Simulation summary

chalcopyrite CdSnAs2, +2% [100] uniaxial strain, lateral dimensions fixed by r2SCAN meta-GGA -> average nearest-neighbor distance 2.650 Å, shortest Cd–neighbor distance in the first coordination shell 2.680 Å, distance from cadmium to the furthest atom in its first coordination sphere 2.681 Å
C22F14 (P21/c), under biaxial strain of -3% in the (010) plane by rVV10 -> theoretical smallest direct gap 0.590 eV; vs experimental value: C22F14 (P21/c): band gap = 2.5 eV (film, 10 nm)
A15 Mo3Si (Pm-3n) by DFT (PBEsol) (remark: doubtful) -> N(E) within ~0.2 eV of EF 0.495 states/eV per atom
SrScIr2Ga2 (P-3m1) by HSE06 hybrid DFT -> average volume per atom 20.4 Å³/atom
Fe6Cu3PdNi2 intermetallic (P4/mmm), under biaxial strain of -0.75% in the (001) plane by HSE06 hybrid DFT -> theoretical band-gap energy 0.00 eV
A15 Nb3Au, under biaxial strain of -3.6% in the (001) plane by BEEF-vdW -> N(E) within ~0.2 eV of EF 1.363 states/eV per atom, energy difference ΔE with respect to the unstrained lattice 60.06 meV atom⁻¹, average in-plane stress (tensile positive) -15.57 GPa
Co2PtCu (Pmmm) by DFT-LDA -> N(E) within ~0.2 eV of EF 1.072 states/eV per atom, ⟨vF⟩ 2.676 10⁵ m/s, spin polarization near the Fermi level -67.10 %, Hill-averaged shear modulus GH 110.3 GPa, E_Hill 288.3 GPa, maximum site-projected spin moment 1.626 μ_B
Ag2CaSiS4 (Pmn21) by LAK (remark: doubtful: it includes the strain energy of another functional's geometry) -> E_f -1.00 eV atom⁻¹
SiH3Cl (Cmc21), at p = 1 GPa by DFT-LDA -> electron band mass 0.74 m₀
Fe2Pt2Pd5 intermetallic (C2/m), alternating spin-up and spin-down (010) planes by DFT (PBEsol) -> average volume per atom 14.1 Å³/atom
magnesium lanthanum hafnium oxide MgLa2HfO6 (R-3) by HSE06 hybrid DFT -> theoretical band-gap energy 6.38 eV
palmierite-type Ba3Nb2O8 (R-3m) by MS1 -> average volume per atom 17.7 Å³/atom; vs experimental value: volume = 17.29 Å³/atom (diffraction)
OsCo5Ga6 intermetallic (Immm) by PET-OMat-S (machine-learned potential) (remark: without LO-TO splitting) -> maximum zone-center phonon frequency (no LO-TO splitting) 260 cm⁻¹
lithium tantalum telluride LiTaTe2 (P63/mmc) by HSE06 hybrid DFT -> E_f -0.68 eV atom⁻¹
ordered In0.8Ga0.2P0.8Sb0.2 (R3m) by PET-MAD-S 1.6 (machine-learned potential) -> Hill-averaged shear modulus GH 28.85 GPa, E_Hill 74.74 GPa, C11 101.4 GPa, C12 40.69 GPa, C13 35.77 GPa, C33 121.7 GPa
Sc3CoIn intermetallic (P63/mmc), -0.8% uniaxial deformation along [1-100] by r2SCAN meta-GGA -> N(E) within ~0.2 eV of EF 0.874 states/eV per atom, energy difference ΔE with respect to the unstrained lattice 0.368 meV atom⁻¹, uniaxial tensile stress (negative in compression) -0.653 GPa